DFT results

formula	symmetry	case	functional	remark	result	measured
tetragonal Mn9Cu2Al5	No. 99	-	r²SCAN	-	largest atomic moment 3.70 μB; magnetisation 0.00 T; size of the spin polarisation at Fermi level 0.00 %	-
monoclinic MgPd5Te4	No. 5	-	GGA-PBEsol	-	formation energy -0.40 eV per atom	-
HfV2MoO10	Pc	-	G0W0 with the Bethe-Salpeter equation (from r²SCAN)	estimated for the indirect exciton, with the direct one at 3.16 eV	calculated optical gap by G0W0 and the Bethe-Salpeter equation 3.04 eV	-
rhombohedral ordered Na0.75Li0.25BiSe2	No. 166	-	r²SCAN+rVV10	-	magnetic moment 0.00 μB per atom	-
CuGe2N3	Cmc21	-	DD-RSH-CAM with spin-orbit coupling	-	calculated band gap 3.29 eV	-
triclinic Nd8PoO3(AsO4)7F	No. 1	-	r²SCAN	-	density 6.15 g/cm³	-
orthorhombic ordered K0.5Li0.5BaB6Se	No. 20	-	r²SCAN	-	bulk modulus 74 GPa	-
monoclinic LiSi2N3	No. 9	-	r²SCAN	-	calculated band gap 5.07 eV	LiSi2N3 (Cmc21): optical gap = 6.4 eV (the energy of exciton creation, at an unstated temperature, by diffuse reflectance)
orthorhombic PaVO5	No. 57	(0 3 1) surface plane	GGA-PBEsol	-	ionization energy 6.81 eV	-
triclinic Sr16Cr7W8SbO48	No. 1	-	r²SCAN+U	-	magnetic moment 0.16 μB per atom	-
orthorhombic SrHf4N6	No. 63	-	r²SCAN+rVV10	-	volume 12.9 Å³ per atom	-
trigonal BaCd3S4	No. 152	-	HSE	-	calculated band gap 2.50 eV	-
orthorhombic MgZn2O3	No. 36	-	r²SCAN+rVV10	-	formation energy -2.08 eV per atom	-
triclinic Lu7AgGe4O20	No. 1	-	HSE	-	calculated band gap 1.86 eV	-
trigonal HfHgB	No. 164	(0001) surface plane	r²SCAN	-	surface energy 1.03 J/m²	-
Na3Cu(NO3)4	R-3	(01-18) surface	r²SCAN+U+rVV10	-	surface energy 0.29 J/m²	-
triclinic Na3CdSbO5	No. 2	-	r²SCAN	-	calculated band gap 2.48 eV	-
Mn5Sc3Ti4O16	Pm	(011) surface	r²SCAN	-	surface energy 1.31 J/m²	-
tetragonal VNi4Pt6Au3	No. 123	-	r²SCAN	-	formation energy -0.16 eV per atom	-
cubic TmMgAu2	No. 225	-	r²SCAN	-	formation energy -0.84 eV per atom	-
orthorhombic LaNi3	No. 51	-	r²SCAN+rVV10	the magnetic order is undecided	magnetic moment 0.14 μB per atom	-
monoclinic Pd6CuTe	No. 12	-	r²SCAN	-	magnetic moment 0.00 μB per atom	-
MnSiAs2O6	P21/c	-	r²SCAN+U	-	volume 15.6 Å³ per atom	-
orthorhombic Sr4Pd	No. 65	-	r²SCAN+rVV10	-	shear modulus 8 GPa; Young's modulus 21 GPa	-